M'-type yttrium orthotantalate ((001) plane strained biaxially by -3.6%, remaining dimensions unchanged) was studied in PBEsol, where its electron band mass equals 1.72 m_e. Within PBEsol, NiTa2O6 (nickel tantalate) in P-1 is found to have a magnetic moment of 0.22 Bohr magnetons per atom. Within PBE, C2 Si3 in Cm (+0.8% strain applied along the [010] axis) is found to have a lattice constant a of 18.12 Å, a cell parameter along the b axis of 2.943 Å, a unit-cell edge length c of 4.685 Å, a density ρ of 2.977 g/cm³, a mean NN distance of 1.861 Å and a min. Si–1NN distance of 1.852 Å. Measurements on unstrained LiF (Fm-3m) find a refractive index of 1.3921 (at 589.3 nm, 294 K). Measurements on unstrained LiF (rock salt, Fm-3m) find an electronic permittivity of 1.92. Within PBEsol, wurtzite lithium fluoride in P63mc (under biaxial strain of -2% in the (0001) plane) is found to have a lowest zone-center optical phonon frequency (negative if imaginary) of 131.4 cm^-1, an average high-frequency dielectric constant of 1.911, a polarization-averaged long-wavelength refractive index of 1.382 and a birefringence (ne − no) of 0.005. W2MoSi6 in C222 (-1.5% uniaxial strain along [001]) was studied in r2SCAN+rVV10, where its computed bandgap energy equals 0.00 eV. Within PW91, Al1 Cu1 N2 Rb1 in P-4m2 (remark: doubtful: the run may have ended in a false, metastable or unconverged electronic or spin state) is found to have a magnetic moment of 0.00 Bohr magnetons per atom. A sheet of Ge1 In2 S2 Te2 was studied in PBE (remark: doubtful), where its electron work function equals 4.50 eV. When SnO2 (P42/mnm) is measured, the volume is 11.91 Å³/atom (diffraction). rutile stannic oxide (relaxed from the Pnnm structure) was studied in rigid-ion Morse (force field), where its cell volume per atom equals 12.0 Å3/atom. Within r2SCAN, Bi1 Na1 O6 Zr2 in P4mm is found to have a formation energy from the elements of -2.81 eV atom⁻¹. NaLiTaNbO6 in R3 was studied in PBEsol, where its hole conductivity effective mass (directional harmonic mean) equals 2.754 m_e. Within LDA, alpha-WB in I41/amd is found to have a density of states within about 0.2 eV of the Fermi energy of 0.300 states/eV per atom. Within PBE, Cd3 Sn1 Te4 in P4/mmm (remark: doubtful) is found to have a density of states within about 0.4 eV of the Fermi energy of 0.268 states/eV per atom. In experiments on Ni (Fm-3m), the bulk modulus is 190 GPa (adiabatic). Ni in Fm-3m was studied in PBEsol, where its K0 equals 232 GPa. Within LDA, WC-type VN in P-6m2 (at 9 GPa) (remark: doubtful: it includes the strain energy of another functional's geometry) is found to have a ΔH relative to the NaCl-type structure of -196.6 meV per atom. Within MACE-MPA-0 (machine-learned potential), Hf2Si2SeS in P4mm (+1.5% uniaxial strain along [001], other dimensions held) is found to have an E_strain of 1.831 meV per atom and a uniaxial stress (+ tensile, − compressive) of 2.106 GPa. Measurements on GaN (P63mc) at ambient pressure find a volume of 11.52 Å³/atom (diffraction). Within PBE, cubic gallium(III) nitride (external pressure of 4 GPa) is found to have a cell volume per atom of 11.5 Å3/atom.